Calculated properties

formula, space group, case, theory, CBM depth below vacuum [eV], observed
rock-salt magnesium monosulfide, -, "(110)-oriented surface, 3.7-Å-thick slab", PBEsol+D3(BJ), 3.00, -
BiSbSeTe2, No. 10, "nanosheet, 2L", rev-vdW-DF2, 4.72, -
sphalerite (zinc(II) sulfide), -, "(110)-oriented surface, 17.0-Å-thick slab", PBEsol, 3.76, "electron affinity 3.8 eV ((110) face, photoemission ionisation energy minus band gap)"
CdHg2Te3 (cadmium mercury telluride), No. 44, "(010)-oriented surface, 20.8-Å-thick slab", revPBE+D3(BJ), 4.28, -